Computed values

| crystal | symmetry | system | theory | volume [Å^3/atom] | experiment |
|---|---|---|---|---|---|
| Gd$_2$Cd$_3$Bi$_4$ | Cmce | - | PBE+U | 29.4 | - |
| BaSrIrO$_4$ | I4mm | -3% uniaxial deformation along [100] | PBE | 15.0 | - |
| PdP$_2$ | C2/c | - | PET-OMat-S (machine-learned potential) | 17.1 | - |
| Nd$_2$CoO$_4$ | I4/mmm | - | rigid-ion Morse (force field) | 13.6 | - |
| alpha-Si3N4 | P31c | +1.6% uniaxial strain along [11-20] | PET-MAD-S 1.6 (machine-learned potential) | 10.5 | unstrained Si3N4 (P31c): volume 10.49 Å³/atom (diffraction) |
| KLaHf$_2$O$_6$ | P4/mmm | - | PBEsol | 13.6 | - |
| MgZnO2 | P3m1 | P3m1 order with 38% unlike pairs | PBEsol | 11.9 | - |
| Cd$_2$Au | I4/mcm | - | r2SCAN | 20.9 | - |